First-principles data

Crystal; Symmetry; System; Functional; Remark; Result; experiment
HfTaSi; Amm2; -1.5% strain applied along the [010] axis; CHGNet 0.3.0 (machine-learned potential); -; "energy relative to the unstrained cell 0.807 meV/atom; uniaxial stress, positive in tension -0.949 GPa"; -
PbSnSSe; Amm2; under 4 GPa; DFT-PBEsol; -; calculated smallest direct gap 0.406 eV; -
Ti4Ir7Ge6; Im-3m; -; PET-OMat-S (machine-learned potential); -; lowest optical phonon at the zone centre (negative if imaginary) -67.60 cm⁻¹; -
SrAg2Si2; I4/mmm; -; DFT-r2SCAN; without LO-TO splitting; top optical phonon 409 cm-1; -
Ta2TiC3; I4/mmm; -; DFT-PBEsol; -; "density 11.57 g/cm³; mean distance to the nearest neighbour 2.165 Å; lattice constant a 3.114 Å; lattice constant c 13.19 Å; mean distance from the Ti site to its 6 nearest neighbours 2.194 Å"; -
delafossite CuGaO2; R-3m; -; DFT-PBEsol; -; "lowest optical phonon at the zone centre (negative if imaginary) 130.6 cm⁻¹; mean electronic relative permittivity 5.934; long-wavelength refractive index (mean over directions) 2.436"; -
ZnTiIr2; Fm-3m; -2.4% biaxial strain in the (111) plane, other dimensions held; PET-OMAD-S (machine-learned potential); without LO-TO splitting; top optical phonon 281 cm-1; -
CuFe2Sn2; Pmma; -; DFT-PBE; -; energy of formation 0.05 eV/atom; -
PdAuSn6Bi2; P2; -; PET-MAD-S 1.6 (machine-learned potential); -; volume 26.1 Å³/atom; -
cubic perovskite PbSnO3; -; -; GW (G0W0 from PBEsol); -; calculated smallest direct gap 3.192 eV; PbSnO3 (Fd-3m): band gap = 2.8 eV (powder, UV-vis diffuse reflectance)
WCrN; P4/nmm; +2% uniaxial strain along [110]; DFT-PBE; -; "density of states within about 0.2 eV of the Fermi level 0.517 states/eV per atom; energy relative to the unstrained cell 6.663 meV/atom; uniaxial stress, positive in tension 10.40 GPa"; -
CuF2; -; free-standing 2D crystal, cell parameters taken from AgF2; HSEsol; -; net moment 0.33 μB/atom; -